As measured, BaTiO3 (tetragonal perovskite, P4mm) has a highest zone-centre phonon of 520 cm⁻¹ (powder, 300 K, Raman spectroscopy). When cubic BaTiO3 [Pm-3m] is calculated with GGA-PBEsol (remark: without LO-TO splitting), the highest optical phonon frequency at Γ is 467 cm-1. When ordered Ba0.5Sr0.5Al4 [Cmmm] (-0.8% uniaxial strain parallel to [100]) is calculated with SevenNet-0 (machine-learned potential) (remark: without LO-TO splitting), the highest optical phonon frequency at Γ is 296 cm-1. When Al3AsSb2 [Imm2] (under biaxial strain of -3% in the (001) plane) is calculated with GGA-PBE (remark: without LO-TO splitting), the highest optical phonon frequency at Γ is 346 cm-1. When In2HgMg2Si [Pm] is calculated with MACE-MPA-0 (machine-learned potential) (remark: without LO-TO splitting), the highest optical phonon frequency at Γ is 218 cm-1. When BaCaSn2O6 [Amm2] is calculated with MACE-MPA-0 (machine-learned potential) (remark: without LO-TO splitting), the highest optical phonon frequency at Γ is 721 cm-1. When SnBiSbTe4 [R3m] is calculated with rVV10 (remark: without LO-TO splitting), the highest optical phonon frequency at Γ is 148 cm-1. When ordered Ge0.125Si0.875 [P-43m] (under biaxial strain of -3.6% in the (001) plane) is calculated with r²SCAN (remark: without LO-TO splitting), the highest optical phonon frequency at Γ is 536 cm-1. We ran GFN1-xTB (tight binding) on SnSi4C3Ge2 [R3m] (remark: without LO-TO splitting) and found that its highest optical phonon frequency at Γ is 783 cm-1. We ran MACE-MPA-0 (machine-learned potential) on ordered Sn0.25Si0.75O2 [Fmm2] (remark: without LO-TO splitting) and found that its highest optical phonon frequency at Γ is 1154 cm-1. Experimentally, unstrained SiC (3-layer polytype, F-43m) has a highest zone-centre phonon of 795 cm⁻¹ (Raman). We ran GFN1-xTB (tight binding) on wurtzite carborundum (under biaxial strain of -1.2% in the (10-10) plane) (remark: without LO-TO splitting) and found that its highest optical phonon frequency at Γ is 741 cm-1. We ran GGA-PBE on Y4PTe3 [Pm-3m] (remark: without LO-TO splitting) and found that its highest optical phonon frequency at Γ is 195 cm-1. When hcp palladium [P63/mmc] is calculated with rev-vdW-DF2 (remark: without LO-TO splitting), the highest optical phonon frequency at Γ is 220 cm-1.